{"compound": "hafnium zirconium titanium nitride HfZr2Ti2N5", "space_group": "C2/m", "system": "biaxially strained by +1% in the (001) plane", "method": "PBE", "longest N–X distance (X = first-shell neighbor) [Å]": 2.298, "(001) out-of-plane strain [%]": -0.627}
{"compound": "Na4GeCS6", "space_group": "Cm", "method": "HSE06@PBE", "theoretical smallest direct gap [eV]": 2.439}
{"compound": "ZrPt2NiGe4", "space_group": "Pm", "system": "+2% uniaxial strain along [010]", "method": "PET-OMat-S (machine-learned potential)", "volume [Å³/atom]": 17.1}
{"compound": "ZrSiS", "space_group": "P4/nmm", "system": "-0.8% biaxial strain in the (110) plane", "method": "r2SCAN", "volume [Å³/atom]": 16.9, "lab value": "unstrained ZrSiS (P4/nmm): volume 16.86 Å³/atom (diffraction)"}
{"compound": "Li3As", "space_group": "Fm-3m", "method": "PET-OMAD-S (machine-learned potential)", "remark": "without LO-TO splitting", "top zone-centre optical mode [cm-1]": 380}
{"compound": "LaMnCoGe2", "space_group": "I-4m2", "method": "PBE", "remark": "not the ground state; doubtful", "volume [Å³/atom]": 18.0}
{"compound": "21R-carborundum", "system": "biaxially strained by +3.6% in the (0001) plane", "method": "PBE", "average electron effective mass [mₑ]": 0.40, "lab value": "unstrained SiC (phase not stated): electron mass 0.6 m_e"}
{"compound": "scandium barium tantalum oxide ScBa2TaO6", "space_group": "Amm2", "system": "at the lattice parameters of ScPb2TaO6", "method": "PBE", "harmonic mean of the directional hole effective masses [mₑ]": 1.701}